Computed values

UCu2Ge2 (uranium copper germanide) (P4/nmm) / PET-OMat-S (machine-learned potential) / volume 17.0 Å³ per atom
Sr3LaRuZnO8 (Amm2), under biaxial strain of -0.8% in the (100) plane / PBEsol / volume 13.5 Å³ per atom
TiCoCuAl intermetallic (F-43m) / HSE06 / volume 12.7 Å³ per atom
Ir2AgZn5 intermetallic (I4/mmm), uniaxially strained by +0.5% along [100] / r2SCAN / volume 14.1 Å³ per atom
Ag3AsS4 (Pmn21), at 1 GPa / PET-OMat-S+D3(BJ) (machine-learned potential) / volume 21.2 Å³ per atom [experimental value: Ag3AsS4 (Pmn21) at ambient pressure: volume 22.33 Å³/atom (diffraction)]
rutile vanadium dioxide, parallel (FM) spin order / r2SCAN / volume 9.8 Å³ per atom [experimental value: VO2 (P42/mnm): volume 9.77 Å³/atom (diffraction)]
Ga2AsBi (I-42d) / PET-OMAD-S (machine-learned potential) / volume 26.8 Å³ per atom
Ag5Mn2Sb (silver manganese antimonide) (I4mm) / SevenNet-0 (machine-learned potential) (remark: doubtful: it relaxed to a cell whose proportions differ from the given one's by over 8%) / volume 18.4 Å³ per atom
CoNiCu2 (P-6m2) / HSE06 (remark: doubtful) / volume 11.8 Å³ per atom
Pd2Zn3 intermetallic (P-3m1), under biaxial strain of +3% in the (0001) plane / TM / volume 16.3 Å³ per atom
α-carbon monoxide / LDA / volume 16.8 Å³ per atom
LaYFe2CGe2 (Cm), uniaxially strained by +0.5% along [100] / PBEsol / volume 16.7 Å³ per atom